DFT results

We ran EAM (force field) on γ′-TaCo3 (+0.8% (111) biaxial strain) and found that its min. optical phonon freq. at Γ (imag. as negative) is 152.4 1/cm.
We ran SCAN+rVV10 on Mg2ScWS3O3 (P1, #1) (remark: doubtful: it includes the strain energy of another functional's geometry) and found that its enthalpy of mixing ΔH_mix from the R3 end members Mg2ScWO6 and Mg2ScWS6 is 86.18 meV atom⁻¹.
When Au6LiAg (Cmmm, #65) (-1.5% uniaxial deformation along [010]) is calculated with r²SCAN, the unit-cell edge length a is 5.763 Å, the b-axis length is 8.138 Å, the lattice parameter c is 5.790 Å, the mass density is 15.86 g/cc, the mean NN distance is 2.859 Å and the min. Ag–1NN distance is 2.882 Å.
We ran r2SCAN+SOC on Rh3In (Pm-3m, #221) and found that its atomic volume is 15 Å3/atom.
When Ga2AlN2As (P3m1) is calculated with MS-PBEl (remark: doubtful: the cell isn't fully relaxed), the electronic density of states near the Fermi level (within about 0.4 eV) is 0.112 states/eV per atom.
We ran rev-vdW-DF2 on Sc2InAlN4 (R3m, #160) and found that its hole effective mass m_h* harmonically averaged over directions is 0.605 m0.
We ran HSE on MgYCu2 (Fm-3m) (on the lattice of MgYAu2) and found that its calculated E_gap is 0.0 eV.
We ran MACE-MPA-0 (machine-learned potential) on Ag4InGaO8 (I-4) and found that its atomic volume is 12 Å3/atom.
When Li2CdSiSe2Te2 (C2) is calculated with GGA-PBEsol, the hole effective mass m_h* harmonically averaged over directions is 1.182 m0, the VRH shear modulus G is 12.76 GPa, the VRH Young's modulus is 33.95 GPa, the Poisson's ratio (Hill) is 0.331 and the longitudinal sound velocity v_l (polycrystalline) is 3.351 km s⁻¹.
We ran HSEsol on Ti6FeRuRh4 (I4/mmm, #139) and found that its atomic volume is 14 Å3/atom.
We ran SevenNet-l3i5 (machine-learned potential) on InGaAl4N3P3 (Cm) (-1.5% uniaxial strain along [100]) and found that its total energy per atom referenced to zero strain is 1.113 meV atom⁻¹ and its stress along the uniaxial loading direction (positive for tension) is -1.487 GPa.
We ran r2SCAN+rVV10 on HfS (F-43m, #216) and found that its electronic density of states near the Fermi level (within about 0.2 eV) is 1.104 states/eV per atom, its mean Fermi speed is 3.440 10⁵ m/s and its E − E(P-6m2) is 841.8 meV atom⁻¹.
When LaAgMg5 (P4/mmm, #123) is calculated with GGA-PBEsol, the elastic modulus C33 is 61.15 GPa, the elastic modulus C44 is 20.33 GPa, the highest zone-center phonon frequency of the computed cell is 230.6 1/cm, the Poisson's ratio (Hill) is 0.321, the longitudinal sound velocity v_l (polycrystalline) is 4.233 km s⁻¹ and the v_t (polycrystal) is 2.171 km s⁻¹.
When Hf2MoN3 (Immm, #71) is calculated with PET-MAD-S 1.6 (machine-learned potential), the enthalpy of formation is -1.4 eV per atom.
When MgScGa2 (P4/mmm) is calculated with MS-B86bl, the calculated E_gap is 0.0 eV.
We ran GGA-PBEsol on YRhInAl4 (P4/mmm, #123) (remark: without LO-TO splitting) and found that its highest Γ-point phonon frequency is 367 1/cm.
When PtSi4C4Sn (P3m1, #156) (+1% (11-20) biaxial strain) is calculated with r²SCAN, the out-of-plane strain normal to (11-20) is -0.558 %.
We ran rVV10 on NiGa2O4 (P-3m1) and found that its bulk modulus K is 105 GPa.
We ran LDA on Sn2Si3C4Ge (I-4m2, #119) and found that its electronic density of states near the Fermi level (within about 0.2 eV) is 0.132 states/eV per atom.
When MgAu2F8 (C2/m, #12) is calculated with optB88-vdW (remark: without LO-TO splitting), the highest Γ-point phonon frequency is 572 1/cm.
When Cs2CaI4 (I4/mmm, #139) (-0.8% (001) biaxial strain) is calculated with r²SCAN, the atomic volume is 51 Å3/atom.
We ran rMS-RPBEl on HfGeO4 (Cmmm) and found that its enthalpy of formation is -2.4 eV per atom.
We ran HSEsol+SOC on MoAs (P-6m2, #187) (-3% [0001] uniaxial strain, lateral dimensions fixed) and found that its electronic density of states near the Fermi level (within about 0.2 eV) is 0.353 states/eV per atom and its mean Fermi speed is 6.582 10⁵ m/s.
When Zn2GeSiN4 (Pm, #6) is calculated with optB88-vdW, the m_e* is 0.22 m0.
We ran PET-OMat-S (machine-learned potential) on TiPtAu2 (P4/mmm) (remark: without LO-TO splitting) and found that its highest Γ-point phonon frequency is 201 1/cm.
When N (P-1, #2) (P = 2 GPa) is calculated with LDA (remark: doubtful: the differences between the cells may be largely numerical noise or rounding; without LO-TO splitting), the highest Γ-point phonon frequency is 2460 1/cm. When N2 (Pa-3) at ambient pressure is measured, the highest zone-centre phonon is 2328 cm⁻¹ (Raman).
When NaLi2YP2 (P-3m1) is calculated with HSE, the calculated E_gap is 1.1 eV.
When ordered GeS0.5Te0.5 (Cm, #8) (+1% (100) biaxial strain) is calculated with GGA-PBEsol, the atomic volume is 23 Å3/atom.
When Mg3BeC8 (Immm, #71) is calculated with LDA (remark: doubtful: it includes the strain energy of another functional's geometry), the enthalpy of mixing ΔH_mix from the P42/mnm end members MgC2 and BeC2 is 57.66 meV atom⁻¹.
We ran HSE on ordered W0.2Mo0.8 (R-3m, #166) and found that its min. optical phonon freq. at Γ (imag. as negative) is 184.8 1/cm.
We ran LDA on La3RuZn2 (P4/mmm) (-2.4% biaxial strain in the (001) plane, other dimensions held) and found that its electronic density of states near the Fermi level (within about 0.2 eV) is 1.060 states/eV per atom.
When Na2CuGaF6 (C2/m) is calculated with SevenNet-l3i5 (machine-learned potential) (remark: without LO-TO splitting), the highest Γ-point phonon frequency is 519 1/cm.